r2SCAN+rVV10 gives La₂NiS₆Sn in P2₁/c a volume per atom of 21.8 Å^3/atom.
r2SCAN meta-GGA predicts that Ag₃F₈Sn in C222 has a volume per atom of 17.9 Å^3/atom.
r2SCAN+rVV10 predicts that CaTe₄Y₂ in Fd3̄m has a volume per atom of 37.9 Å^3/atom.
r2SCAN+rVV10 gives OsPdS₃ in P1̄ a volume per atom of 16.7 Å^3/atom.
r2SCAN meta-GGA predicts that Na4Mg4Pb3 in C2/m has a volume per atom of 25.9 Å^3/atom.
r2SCAN meta-GGA predicts that Y3N in P63/mmc has a volume per atom of 23.9 Å^3/atom.
r2SCAN+rVV10 predicts that CrTeI in P21/m has a volume per atom of 29.7 Å^3/atom.
r2SCAN+rVV10 predicts that La₂O₅Sn in P2₁/c has a volume per atom of 13.7 Å^3/atom.
r2SCAN+rVV10 gives As₂S₅ in Fdd2 a volume per atom of 27.5 Å^3/atom.
r2SCANh gives MgS₂Zn in Pmc2₁ a volume per atom of 21.1 Å^3/atom.
r2SCAN meta-GGA gives θ-Al₂O₃ in C2/m a volume per atom of 9.4 Å^3/atom. In the lab, it shows a volume of 9.37 Å³/atom (diffraction).
r2SCAN+rVV10 gives ZnFeSe2 in P-1 a volume per atom of 22.0 Å^3/atom.
r2SCAN meta-GGA gives ThCo2Tl in Pmma a volume per atom of 19.9 Å^3/atom.
r2SCAN meta-GGA predicts that Al₃₆BeF₃₇ in P3 (NSP calculation) has a volume per atom of 12.9 Å^3/atom.
r2SCAN meta-GGA gives VMn7C in P4/mmm a volume per atom of 13.2 Å^3/atom.
r2SCAN+rVV10 predicts that GeSb₂Se₅ in P2/m has a volume per atom of 28.4 Å^3/atom.
r2SCAN+rVV10 gives MnSb₂Se₅ in P2₁/m a volume per atom of 26.3 Å^3/atom.
r2SCAN meta-GGA gives Be₇Pd₈ in Pm3̄m a volume per atom of 11.6 Å^3/atom.
r2SCAN+rVV10 predicts that AsSc₃Se₆ in F222 has a volume per atom of 24.3 Å^3/atom.
r2SCAN meta-GGA gives Ba2SiTe4 in P21/m a volume per atom of 38.2 Å^3/atom.
r2SCAN meta-GGA predicts that B₄CrNb₂Zn in Pmmm has a volume per atom of 10.4 Å^3/atom.
r2SCAN+rVV10 gives O₅SnZn₄ in P2₁ a volume per atom of 14.0 Å^3/atom.
r2SCAN+rVV10 gives O₂SnSr in Pbca a volume per atom of 18.1 Å^3/atom.
r2SCAN meta-GGA gives Sc3Fe2Si3 in Cmcm a volume per atom of 16.0 Å^3/atom.